Computed values

* zinc blende gallium monophosphide (space group F-43m): GGA-PBEsol computed min. direct gap 1.665 eV; vs expt.: smallest direct gap 2.9 eV (0 K)
* Zn4CdMgO6 (space group P3m1), uniaxial [1-100] strain of +1%: GGA-PBEsol a 3.308 angstrom, cell parameter along the c axis 16.01 angstrom, calculated density 5.448 g/cm³, mean nearest-neighbour distance 1.986 angstrom, shortest O–neighbor distance in the first coordination shell 1.951 angstrom, largest O–ligand distance in the first coordination shell 2.216 angstrom
* Al2WTi (space group Cmmm): GGA-PBEsol calculated density 7.773 g/cm³, mean nearest-neighbour distance 2.732 angstrom, a 5.464 angstrom, b 8.177 angstrom, cell parameter along the c axis 2.732 angstrom, ⟨d⟩ from the W site to its 12 NNs 2.786 angstrom
* awaruite (FeNi3): revPBE (remark: doubtful: it includes the strain energy of another functional's geometry) ΔEf -0.1 eV/atom
* KLiTe (space group P4/nmm): HSEsol computed min. direct gap 3.266 eV
* NiCoO4, free-standing 2D crystal: r²SCAN largest local spin magnetic moment μ_spin 0.876 Bohr magnetons
* Mn2RuBa3O9 (space group R3m): rSCAN DOS within ~0.4 eV of EF 0.228 states/eV per atom, spin polarisation of the electronic states near the Fermi level -97.41 %, largest local spin magnetic moment μ_spin 2.714 Bohr magnetons
* LiCuVO4 (lithium copper vanadate) (space group Imma): r²SCAN largest local spin magnetic moment μ_spin 0.650 Bohr magnetons; vs expt.: ordered moment 0.31 μB (for Cu, by neutron diffraction, on a single crystal)
* t-elemental selenium: optB88-vdW (remark: doubtful: it relaxed to a cell whose proportions differ from the given one's by over 8%) c33 82.89 GPa, c44 26.13 GPa, ν (Hill average) 0.248; vs expt.: C33 76.1 GPa (trigonal, single crystal, 298 K), C44 14.9 GPa (hexagonal, single crystal, 300 K), Poisson's ratio 0.27
* cubic gallium monoarsenide, uniaxial [110] strain of -0.8%: bond-order (force field) (remark: without LO-TO splitting) top zone-centre optical mode 307 1/cm; vs expt.: unstrained GaAs (F-43m): highest zone-centre phonon 268.2 cm⁻¹ (far-infrared ellipsometry)
* BiTeI, sheet, +0.75% biaxial strain in its plane: GGA-PBE (remark: doubtful) E_vac − E_VBM 5.7 eV
* alpha-trisilicon tetranitride, -1.5% (11-20) biaxial strain: WC computed VBM–CBM gap 4.3 eV; vs expt.: unstrained Si3N4 (P31c): optical gap 5.6 eV (powder, diffuse reflectance edge)